HSE06 hybrid DFT gives a nanosheet of 2H-SnS₂ (P3̄m1) (4 layers thick) an electron affinity of 4.99 eV. Experimentally, SnS2 (P-3m1) has an electron affinity of 4.16 eV (single crystal, 300 K, slight surface contamination, possible band bending, XPS and IPES).
DFT (PBEsol) predicts that P on the Ge site in orthorhombic ordered Si₀.₅Ge₀.₅ (Imm2) (doped at 1 in 16, biaxially strained by +1.2% in the (110) plane) has a lattice constant a of 3.881 Å, a lattice constant b of 3.963 Å, a lattice constant c of 5.604 Å, a mean distance from the doped site to its 4 nearest neighbours of 2.356 Å and a change in volume per atom of -0.819 %.
PBEsol+D3 gives tetragonal ordered Cd₀.₂Hg₀.₈Te (I4̄m2) a volume of 34.3 Å³/atom.
DFT (PBE) gives monoclinic ordered Ge₁.₅Si₁.₅N₄ (Cc) a bulk modulus of 191 GPa.
r2SCAN meta-GGA predicts that the (0001) surface of C40 NbSi2 (P6422) (4.4 Å film) (remark: doubtful: it includes the strain energy of another functional's geometry) has a surface energy of 2.24 J/m2.
DFT (PBE) predicts that the (10-10) surface of Ti3CN2 (P-3m1) (7.9 Å film) has a mean distance to the nearest neighbour of 1.986 Å, a distance between the film's outermost nuclei of 6.610 Å and a shortest distance between two atoms of 1.897 Å.
revPBE gives Pb substituting for In in chalcopyrite AgInSe2 (I-42d) (1 in 8) (remark: doubtful: it includes the strain energy of another functional's geometry) a substitution energy of 0.85 eV.
HSE06+D3(BJ) gives 2H-CuGaO₂(101̄0) (t_film = 5.2 Å) a computed band gap of 1.98 eV. Measurements on bulk CuGaO2 (phase not stated) find an optical gap of 3.6 eV (direct absorption edge, at F and L points).
DFT (PBE) gives a neutral H interstitial defect in monoclinic AlScGa₄As₆ (Cm) (36-atom host supercell, chemical potentials taken from the elemental phases) a formation energy of 0.76 eV.
PBE+D3(BJ) gives hexagonal NbSe₂ (P6₃/mmc) a volume of 20.5 Å³/atom. Measurements on it find a volume of 21.44 Å³/atom (diffraction).
DFT (PBEsol) gives a neutral Al antisite on the Sc site in trigonal AlSc₂N₃ (P3̄m1) (24-atom host supercell, chemical potentials taken from the elemental phases) a formation energy of 1.95 eV.
r2SCAN meta-GGA predicts that YSc2In2N5 (C2/m) has a formation energy of -1.21 eV/atom.